Computed values

Compound; Symmetry; Case; lab value; Method; Result
rock-salt lead(II) telluride; Fm-3m; -; volume = 29.18 Å³/atom (diffraction); DFT-r2SCAN; average volume per atom 34.9 Å³ per atom
YCu3AsP; P-3m1; 2 + 2 superlattice; -; SCAN; D(E) averaged from about 0.4 eV below to about 0.4 eV above EF 0.098 states/eV per atom